Simulation summary

| compound | space group | experiment | functional | average volume per atom [Å3/atom] |
|---|---|---|---|---|
| LuTaN$_{2}$O | Fmmm | - | MACE-MPA-0 (machine-learned potential) | 12.3 |
| SrAgAuSnS$_{4}$ | C2 | - | BEEF-vdW | 26.6 |
| LuInI$_{6}$ | C2 | - | HSE06+D3 | 42.5 |
| In$_{3}$GaAl$_{3}$N$_{7}$ | Cm | - | GGA-PBEsol | 12.6 |
| Ag$_{3}$ClF$_{5}$ | Imm2 | - | r2SCAN+D3(BJ) | 15.4 |
| 3C-elemental silver | - | volume 17.06 Å³/atom (diffraction) | PET-MAD-S 1.6 (machine-learned potential) | 17.5 |
| C54 titanium digermanide | Fddd | volume 15.97 Å³/atom (diffraction) | r²SCAN | 15.8 |
| Ta$_{2}$Pd$_{4}$Au$_{3}$ | C2/m | - | GGA-PBEsol | 15.7 |
| Hf$_{2}$MoO$_{6}$ | C2/m | - | r²SCAN | 11.0 |
| V$_{7}$WMo$_{4}$Pd$_{4}$ | I4mm | - | r²SCAN | 14.4 |
| MgBeHg$_{6}$S$_{8}$ | F$\bar{4}$3m | - | HSE | 23.8 |
| Ta$_{2}$NbWCo$_{2}$ | Fmm2 | - | r2SCAN+rVV10 | 14.8 |